Computed values

crystal & space group & case & functional & remark & result & lab value \\
\hline
hexagonal rhenium diboride & P63/mmc & - & r2SCAN meta-GGA & - & DOS within ~0.2 eV of EF 0.195 states/eV per atom; melting point 2542 K & melting point = 2670 K (roughly, by thermal analysis) \\
PdIrSi & P-62m & - & GGA-PBEsol & - & DOS within ~0.2 eV of EF 0.646 states/eV per atom & - \\
MgCu3O4 & P-43m & pressurized to 4 GPa & GGA-PBE & doubtful & DOS within ~0.2 eV of EF 0.813 states/eV per atom; spin polarisation in the vicinity of the Fermi level -38.55 % & - \\
TaRePb2Si2 & C2/m & - & GGA-PBE & - & DOS within ~0.2 eV of EF 0.349 states/eV per atom & - \\
cobalt dioxide & - & two-dimensional crystal, uniaxial strain of +1.6% in the sheet plane, transverse to the shortest primitive vector & WC & - & DOS within ~0.2 eV of EF 0.672 states/eV per atom; spin polarisation in the vicinity of the Fermi level -86.01 %; highest spin magnetic moment among all atomic sites 0.745 μ_B & - \\
HfNiSi2 & Pmn21 & biaxially strained by +0.5% in the (001) plane & GGA-PBE & - & DOS within ~0.2 eV of EF 0.293 states/eV per atom & - \\
Au & C2/m & - & TPSS & - & DOS within ~0.2 eV of EF 0.284 states/eV per atom; avg. Fermi velocity vF 13.82 10⁵ m/s & - \\
NbW2Mo & Imm2 & under +5.4% shear between [001] and [100] & DFT-LDA & - & DOS within ~0.2 eV of EF 0.446 states/eV per atom & - \\
ScPb2SbS6 & Fm-3m & - & GGA-PBEsol & - & DOS within ~0.2 eV of EF 0.353 states/eV per atom & - \\
Sr2Co2O5 & P4/mmm & FM spin arrangement & GGA-PBEsol & - & DOS within ~0.2 eV of EF 0.644 states/eV per atom; spin polarisation in the vicinity of the Fermi level -86.99 %; highest spin magnetic moment among all atomic sites 2.297 μ_B & SrCoO2.5 (Ima2): ordered moment = 3.12 μB (for Co, give or take 0.13, the larger of two, on the octahedral site, at 10 K, by neutron diffraction, on a powder) \\
BaCaVO4 & I4mm & - & DFT-LDA & - & DOS within ~0.2 eV of EF 0.392 states/eV per atom; spin polarisation in the vicinity of the Fermi level 71.50 %; highest spin magnetic moment among all atomic sites 0.575 μ_B & - \\
Ti3Bi & P63/mmc & under biaxial strain of +2% in the (0001) plane, other dimensions fixed & GGA-PBE & - & DOS within ~0.2 eV of EF 1.668 states/eV per atom; strain energy Es 10.40 meV per atom; direction-averaged in-plane stress σip (positive for tension) 4.119 GPa & - \\
MnAs & P63/mmc & started as P63/mmc & GGA-PBE & - & DOS within ~0.2 eV of EF 0.707 states/eV per atom; avg. Fermi velocity vF 3.357 10⁵ m/s; spin polarisation in the vicinity of the Fermi level -15.91 %; highest spin magnetic moment among all atomic sites 2.458 μ_B & ordered moment = 3.3 μB (for Mn, at 4 K, by neutron diffraction) \\
GST124 & R-3m & biaxially strained by +1% in the (10-10) plane & GGA-PBE & doubtful & DOS within ~0.2 eV of EF 0.285 states/eV per atom & - \\
α-zirconium monosilicide & - & - & GGA-PBE & - & DOS within ~0.2 eV of EF 0.270 states/eV per atom & - \\
Ag3In3SnSb & Pmm2 & under uniaxial strain of +2.4% in the [010] direction & PBE+D3 & - & DOS within ~0.2 eV of EF 0.378 states/eV per atom & - \\
AgIn2 & I4/mmm & pressurized to 1 GPa & r2SCAN meta-GGA & - & DOS within ~0.2 eV of EF 0.405 states/eV per atom; avg. Fermi velocity vF 12.05 10⁵ m/s & - \\
NbWSi4 & Amm2 & under biaxial strain of +2.4% in the (010) plane, other dimensions fixed & GGA-PBE & - & DOS within ~0.2 eV of EF 0.611 states/eV per atom; direction-averaged in-plane stress σip (positive for tension) 8.418 GPa & - \\
fcc platinum & - & - & GGA-PBE & - & DOS within ~0.2 eV of EF 1.874 states/eV per atom; avg. Fermi velocity vF 4.120 10⁵ m/s; shear modulus (VRH average) 53.61 GPa; VRH-averaged elastic modulus E 150.1 GPa; C11 308.1 GPa; C12 221.3 GPa & shear modulus = 60.9 GPa (fcc, 298 K, annealed), Young's modulus = 168 GPa (fcc), C11 = 358 GPa (fcc), C12 = 251 GPa (fcc) \\
ScNbSe4 & P-6m2 & - & PBE+D3(BJ) & - & DOS within ~0.2 eV of EF 1.026 states/eV per atom & - \\
BaPbH6 & R-3m & pressurized to 8 GPa & WC & doubtful & DOS within ~0.2 eV of EF 0.022 states/eV per atom & - \\
Fe2Pt & R32 & - & GGA-PBEsol & - & DOS within ~0.2 eV of EF 1.050 states/eV per atom; spin polarisation in the vicinity of the Fermi level -54.16 %; highest spin magnetic moment among all atomic sites 2.688 μ_B & - \\
ordered Ge0.5Si1.5C3 & R3m & pressurized to 0.5 GPa & WC & doubtful & DOS within ~0.2 eV of EF 0.172 states/eV per atom & - \\
TaV2CN2 & Amm2 & - & GGA-PBE & - & DOS within ~0.2 eV of EF 0.609 states/eV per atom & - \\